Calculated properties

As measured, AlBr3 (P21/c) has a volume of 34.16 Å³/atom (293 K, diffraction). According to SCAN, aluminium bromide (space group P2₁/c) has a volume per atom of 34.2 A^3/atom.

Experiment gives Cs2HgSn3S8 (P212121) a band gap of 2.72 eV (orthorhombic). According to HSE06, corrected for spin-orbit coupling, Cs₂HgSn₃S₈ (space group P2₁2₁2₁) has a theoretical min. direct gap of 2.91 eV.

At the revPBE+D3 level, copper(I) chromite (space group R3̄m) shows a highest phonon frequency as q → 0 including the nonanalytic term of 723 cm^-1.

In the lab, LaRh2 (Fd-3m) shows a = 7.64 Å (experimental value quoted from earlier work). At the vdW-DF-cx level, C15 LaRh2 (space group Fd-3m) shows a lattice parameter along the a axis of 7.591 Å.

In experiments on GdSi (Pnma), a = 7.973, b = 3.858, c = 5.753 Å (diffraction, on the paper's own axes). According to r²SCAN+D3, GdSi (space group Pnma) has a lattice parameter along the a axis of 7.912 Å, a unit cell dimension b of 3.849 Å and a cell length c of 5.752 Å.

According to B3LYP, tetragonal zircon bismuth orthovanadate (space group I4₁/amd) has a theoretical min. direct gap of 4.32 eV.

According to r²SCAN0, double perovskite Ca₂AlNbO₆ has a formation enthalpy of -3.32 eV atom⁻¹.

As measured, ThOSe (P4/nmm) has a volume of 18.88 Å³/atom (100 K, diffraction). At the DFT-LDA level, thorium oxide selenide (space group P4/nmm) shows a volume per atom of 18.2 A^3/atom.